[DFT (r2SCAN)] YTiZr6Cu4 [I4mm]: volume per atom = 19.4 Å³ per atom
[DFT (PBEsol)] hexagonal Ti3Sn: volume per atom = 17.4 Å³ per atom
[WC] MgSe2 [Pnnm, No. 58]: volume per atom = 23.3 Å³ per atom
[DFT (PBEsol)] Fe4Co3Pt [I4/mmm]: volume per atom = 11.6 Å³ per atom
[MACE-MPA-0 (machine-learned potential)] Fe2CoAlC [P4/mmm, No. 123], at 6 GPa: volume per atom = 10.2 Å³ per atom
[DFT (r2SCAN)] CsKMgPb [Ama2, No. 40]: volume per atom = 44.9 Å³ per atom
[PET-OMat-S (machine-learned potential)] anatase titanium dioxide [I41/amd, No. 141], -3% biaxial strain in the (001) plane: volume per atom = 11.6 Å³ per atom [experimental value: unstrained TiO2 (I41/amd): volume = 11.37 Å³/atom (298 K, diffraction)]
[DFT (r2SCAN)] FeCo6Ga3 [P21/m], +1.5% uniaxial strain along [100]: volume per atom = 11.7 Å³ per atom
[hybrid DFT (HSE06)] CaNiSi2 [P63/mmc, No. 194]: volume per atom = 17.3 Å³ per atom
[PET-MAD-S 1.6 (machine-learned potential)] Mg4Pd3In [P4/mmm], -1.2% uniaxial strain along [001]: volume per atom = 17.0 Å³ per atom
[DFT (PBEsol)] Ti5C4O [R-3m, No. 166]: volume per atom = 9.9 Å³ per atom
[DFT (PBEsol)] Nb3AlN2 [P63/mmc, No. 194], -2% biaxial strain in the (0001) plane: volume per atom = 12.6 Å³ per atom
[BLYP] B2 VRu, at 12 GPa: volume per atom = 13.5 Å³ per atom [experimental value: VRu (Pm-3m) at ambient pressure: volume = 13.37 Å³/atom (diffraction)]
[DFT (r2SCAN)] PdCuSb4 [P4/mmm]: volume per atom = 23.8 Å³ per atom
[hybrid DFT (HSE06)] Mo4Ag3 [Fmmm]: volume per atom = 16.1 Å³ per atom
[SevenNet-l3i5 (machine-learned potential)] CdGeTeO6 [P312]: volume per atom = 12.6 Å³ per atom